DFT results

r2SCAN meta-GGA predicts that TlBO2 in No. 2 has a volume of 16.9 Å³/atom. Experimentally, TlBO2 (P41) has a volume of 15.91 Å³/atom (diffraction). r²SCANh gives CuMg30AlTi8N32 in No. 1 a volume of 11.7 Å³/atom. r²SCAN+rVV10 predicts that CsCo3InSn4 in P6/mmm has a volume of 25.6 Å³/atom. r2SCAN meta-GGA predicts that Y2Pd6B in No. 166 has a volume of 16.2 Å³/atom. r2SCAN meta-GGA gives CsV7O16 in No. 81 a volume of 14.1 Å³/atom. r²SCAN+U predicts that LiCrSi2O6 in No. 14 has a volume of 10.1 Å³/atom. In experiments on LiCrSi2O6 (C2/c), the volume is 10.15 Å³/atom (335 K, diffraction). r2SCAN meta-GGA gives Ba8Ru7O24 in No. 164 a volume of 13.9 Å³/atom. r²SCAN+rVV10 gives CeNi3 in R-3m a volume of 14.0 Å³/atom. Experimentally, CeNi3 (P63/mmc) has a volume of 14.67 Å³/atom (diffraction). r2SCAN meta-GGA predicts that ZrNb2C3 in No. 71 has a volume of 11.8 Å³/atom. r2SCAN meta-GGA gives BaTi8NbGa26AlO5 in I4mm a volume of 14.8 Å³/atom. HSE06+D3 predicts that CdZnO(OH)F in No. 166 has a volume of 10.6 Å³/atom. r²SCAN+rVV10 gives ZnGaS2Cl in P-3m1 a volume of 22.2 Å³/atom. r2SCAN meta-GGA gives Sc2Hf10Ga4C7Br in No. 166 a volume of 15.7 Å³/atom. r²SCAN+D4 gives Ra2PO2N2H in Pnma a volume of 15.4 Å³/atom. r2SCAN meta-GGA predicts that Tm13Te20 in No. 10 has a volume of 34.0 Å³/atom. r2SCAN meta-GGA predicts that TaNiRh in No. 40 has a volume of 14.1 Å³/atom. HSEsol predicts that AgCd2InSe4 in No. 121 has a volume of 27.5 Å³/atom. r²SCAN+rVV10 predicts that SnCN2 in No. 8 has a volume of 18.3 Å³/atom. HSE06+D3 predicts that SrAg2GeS4 in No. 40 has a volume of 21.2 Å³/atom. r²SCAN+rVV10 predicts that MnVW6Se16 in No. 38 has a volume of 20.6 Å³/atom. r2SCAN meta-GGA predicts that W2NiRu in No. 123 has a volume of 13.9 Å³/atom. r2SCAN meta-GGA predicts that LiBaAlTe3 in No. 63 has a volume of 31.9 Å³/atom. r²SCAN+U gives LiLa2FeO6 in No. 121 a volume of 14.4 Å³/atom. r2SCAN meta-GGA predicts that Ca2RuO6 in No. 136 has a volume of 13.7 Å³/atom.